Simulation summary

formula	space group	case	method	remark	result	experimental value
NaTl-type CdLi	-	-	r2SCAN	-	average volume per atom 18.6 Å3/atom	-
Br₆GdY	-	two-dimensional crystal	PBE	-	length of lattice vector a 7.306 angstrom; ⟨d_NN⟩ 2.819 angstrom; thickness excluding van der Waals radii 3.244 angstrom; smallest first-neighbour distance of bromine 2.815 angstrom; distance from Br to its farthest first-shell neighbor 2.847 angstrom	-
Hf₂N₄Si	Imma	-	MACE-MPA-0 (machine-learned potential)	-	E_form -1.24 eV per atom	-
manganese metal (Mn)	Fm3̄m	-	r2SCAN+rVV10	doubtful	B_0 315 GPa	Mn (I-43m): bulk modulus 131 GPa (powder, X-ray diffraction in a diamond anvil cell to 42 GPa)
ordered AuAl₁.₂₅Ga₀.₇₅	P4̄3m	-	MACE-MPA-0 (machine-learned potential)	-	average volume per atom 18.9 Å3/atom	-
Na6CdBr8	Fm-3m	on the lattice of Na6CdCl8	PBE+D3	-	electron band mass 0.39 m_0	-
Hf₃N₈Si₃	R3	-	r2SCAN	doubtful	E_form -1.40 eV per atom	-
BaO₆PbSn₂	Amm2	(001) biaxial strain, ε = +0.8%	rev-vdW-DF2	-	strain energy per atom 1.400 meV atom⁻¹; average of the two in-plane principal stresses (tension taken as positive) 2.216 GPa	-
Ag₂PS₄Sb	C2/m	-	PET-OMAD-S (machine-learned potential)	-	shear modulus (VRH average) 28.07 GPa; VRH-averaged elastic modulus E 75.53 GPa; isotropic Poisson ratio (VRH) 0.346; polycrystalline longitudinal elastic wave velocity v_l 4.618 km/s; polycrystalline transverse sound velocity 2.243 km/s; Θ_D (elastic) 283.8 K	-
InO₃Sc	R3c	(101̄0) biaxial strain, ε = +0.5%	MACE-MPA-0 (machine-learned potential)	without LO-TO splitting	maximum zone-center phonon frequency (no LO-TO splitting) 601 cm⁻¹	-
ordered Hf₀.₂₅Zr₀.₇₅S₂	C2/c	-	PBEsol	-	mean radius of the first coordination shell around the sulfur site 2.832 angstrom	-
AsGaIn₂Sb₂	Imm2	+3.6% equibiaxial strain in (010), other strain components zero	PBEsol	-	strain energy per atom 25.32 meV atom⁻¹; average of the two in-plane principal stresses (tension taken as positive) 3.471 GPa	-
beta-silicon nitride	P6₃/m	-	PBE	-	Θ_D (elastic) 933.5 K	Si3N4 (phase not stated): Debye temperature 1150 K
CoNiB	Fmmm	at 16 GPa	PBEsol	-	distance from B to its farthest first-shell neighbor 2.078 angstrom; ΔV/V -4.840 %	-
Li2Ga2SeTe3	Fmm2	-	rev-vdW-DF2	doubtful: the gap is so narrow that the bands may be crossed or inverted	computed band gap 0.12 eV	-
scandium orthophosphate (ScPO₄)	P3₁21	pressure: 15 GPa	HSE06	-	computed smallest direct gap 5.658 eV	-
W3MoTeSe7	Pm	+3% biaxial strain in the (001) plane, other dimensions held	PBE+D3(BJ)	-	strain energy per atom 25.26 meV atom⁻¹; average of the two in-plane principal stresses (tension taken as positive) 5.808 GPa	-
Ba₂O₆TiZr	Fm3̄m	-	TPSS	-	electron band mass 0.62 m_0	-
MoSe₆Te₂W₃	Pm	(001) biaxial strain, ε = -1.6%	HSE06@PBE	-	computed smallest direct gap 1.317 eV	-
copper (Cu)	-	-	PBE	-	B_0 138 GPa	bulk modulus 135.3 GPa (single crystal, from literature single-crystal elastic constants)
TaMoCo6	P-6m2	-	SCAN	-	computed band gap 0.00 eV	-
O₆TiZn₂Zr	R3̄	ordering with R3̄ symmetry, 100% of pairs unlike	LAK	doubtful: it includes the strain energy of another functional's geometry	E_form -2.82 eV per atom	-
MoS₂Se₂W	-	two-dimensional crystal	GFN1-xTB (tight binding)	-	lowest ω_opt(Γ) (< 0 if imaginary) 98.30 cm⁻¹	-
GeO₆Si₂	C2	+3% [100]/[010] shear strain	PBE	-	strain energy per atom 1.157 meV atom⁻¹; τ_shear 0.879 GPa	-